UO3 (P2/m) was studied in r²SCAN, where its enthalpy of formation equals -3.2 eV per atom. In the lab, UO3 (γ) shows a formation enthalpy of -1223.8 kJ/mol (298.15 K). Within r²SCAN, TaYKRbO5 (P4/nmm, #129) is found to have an enthalpy of formation of -2.9 eV per atom. Within PBE, MnP-type PtGe is found to have an enthalpy of formation of -0.5 eV per atom. Experiment gives it a formation enthalpy of -90.79 kJ/mol (direct synthesis calorimetry). Within r²SCAN+rVV10, cesium beryllium chromium chloride (Cs2BeCrCl6) (P-1, #2) is found to have an enthalpy of formation of -2.0 eV per atom. Within r²SCAN+U, Ni2BaTeO6 (P312, #149) is found to have an enthalpy of formation of -1.7 eV per atom. InAgRb2Cl6 double perovskite (Fm-3m, #225) was studied in r²SCAN+rVV10, where its enthalpy of formation equals -1.7 eV per atom. Within r²SCAN, yttrium ruthenium silicide (YRuSi) (P4/nmm, #129) (non-spin-polarized) is found to have an enthalpy of formation of -0.9 eV per atom. Within r²SCAN, technetium nitride (Tc2N) (P6_3/mmc, #194) is found to have an enthalpy of formation of -0.2 eV per atom.